{"compound": "trigonal Eu3Cu2Zn2P4", "space_group": "#164", "method": "r²SCAN", "average volume per atom [A^3/atom]": 20, "measured": "volume 20.62 Å³/atom (diffraction)"}
{"compound": "tetragonal MoMn2Pt9", "space_group": "#123", "method": "r²SCAN", "average atomic basin volume of molybdenum from Bader analysis [Å3]": 12.1, "average atomic basin volume of manganese from Bader analysis [Å3]": 9.7, "average atomic basin volume of platinum from Bader analysis [Å3]": 16.6}